First-principles data

formula & symmetry & case & experimental value & functional & result \\
\hline
AlB2N3 & C2/m & at 1.5 GPa & - & r2SCAN+rVV10 & unit cell dimension a 13.31 Å; unit cell dimension b 2.655 Å; unit-cell edge length c 7.958 Å; mass per unit volume 2.530 g/cm^3; average nearest-neighbor distance ⟨d$_{NN}$⟩ 1.485 Å; distance from nitrogen to the closest atom in its first coordination shell 1.406 Å \\
ClFN$_{2}$Sr$_{4}$ & #166 & - & - & AM05 & hole effective mass (harmonic mean over directions) 2.678 m_e \\
CaGaZn$_{2}$ & #166 & on the lattice of CaCu2Ga & - & PET-OMAD-S (machine-learned potential) & bulk modulus B 66 GPa \\
Cl$_{6}$SnTl$_{2}$ & #225 & - & volume = 27.53 Å³/atom (diffraction) & DFT (r2SCAN) & cell volume per atom 27.8 Å^3/atom \\
Cs2FeBrF6 & I4/mmm & spins ferromagnetic & - & PBEsol+SOC & calculated energy band gap 0.21 eV \\
Li$_{2}$MnSiTe$_{4}$ & #121 & on the lattice of MgLi2SiTe4 & - & PET-OMat-S (machine-learned potential) & arithmetic mean of the Voigt and Reuss shear moduli 12.23 GPa; aggregate Young's modulus Y (VRH) 31.51 GPa; C$_{11}$ 38.41 GPa; C$_{12}$ 21.08 GPa; C$_{13}$ 17.89 GPa; C$_{33}$ 33.46 GPa \\
Ba4C2N4Br2ICl & P1 & - & - & DFT (r2SCAN) & cell volume per atom 27.2 Å^3/atom \\
Rb3BiAs6Se12 & P-3 & on the lattice of K3BiAs6Se12 & - & r2SCANh & calculated minimum direct band gap 2.417 eV \\
InAlAsSb & P21/m & - & - & DFT (PBEsol) & density of electronic states g(E) within roughly 0.2 eV on either side of the Fermi level 0.365 states/eV per atom \\
S$_{4}$WZn & #15 & - & - & r2SCAN+rVV10 & mass per unit volume 4.820 g/cm^3; average nearest-neighbor distance ⟨d$_{NN}$⟩ 2.279 Å; unit cell dimension a 7.392 Å; unit cell dimension b 16.35 Å; unit-cell edge length c 5.621 Å; β (conventional cell) 130.0 degrees \\
hcp Cu & - & +4.5% biaxial strain in the (0001) plane & unstrained Cu (phase not stated): band gap = 0 eV (a metal, no gap) & SCAN & calculated energy band gap 0.00 eV \\
La$_{4}$PPtS$_{2}$ & #10 & - & - & PET-OMat-S (machine-learned potential) & arithmetic mean of the Voigt and Reuss shear moduli 26.36 GPa; aggregate Young's modulus Y (VRH) 70.45 GPa; Poisson's ratio (Voigt–Reuss–Hill average) 0.336; longitudinal wave speed c$_{L}$ in a polycrystal 4.034 km s⁻¹; speed of sound (shear waves, polycrystal) 2.004 km s⁻¹; Debye temperature Θ$_{D}$ from the average sound velocity 223.9 K \\